When unstrained PbS (rocksalt, Fm-3m) is measured, the smallest direct gap is 0.41 eV (300 K, direct). We ran r²SCAN on galena (PbS) (Fm-3m, no. 225) (+3% biaxial strain in the (001) plane, other dimensions held) and found that its calculated Eg (direct) is 0.874 eV.

When unstrained PbTe (rocksalt, Fm-3m) is measured, the smallest direct gap is 0.32 eV (300 K, direct). When rock-salt PbTe (Fm-3m, no. 225) (+0.5% biaxial strain in the (001) plane) is calculated with PW91, the calculated Eg (direct) is 0.735 eV.

When Si2As2O (Cmc21) is calculated with PBE0@PBE, the calculated Eg (direct) is 2.517 eV.

We ran GW (G0W0 from PBEsol) on zinc-blende SiGe (F-43m, no. 216) (+1% biaxial strain in the (001) plane, other dimensions held) and found that its calculated Eg (direct) is 2.283 eV.

When MgTe (F-43m) is measured, the band gap is 3.6 eV. When cubic MgTe (Fm-3m, no. 225) is calculated with HSE06@PBE, the calculated Eg (direct) is 3.123 eV.

We ran HSE06 on tetragonal ScAlN2 (P4/nmm, no. 129) and found that its calculated Eg (direct) is 1.271 eV.

In the lab, Ga0.25Al0.75As (alloy, F-43m) shows a smallest direct gap of 2.42 eV (300 K, Schottky barrier photoresponse). We ran GW (G0W0 from PBEsol) on GaAl3As4 (P3m1) and found that its calculated Eg (direct) is 1.875 eV.

When CuAu-ordered GaAlN2 (+2.4% biaxial strain in the (001) plane, other dimensions held) is calculated with LAK, the calculated Eg (direct) is 3.290 eV.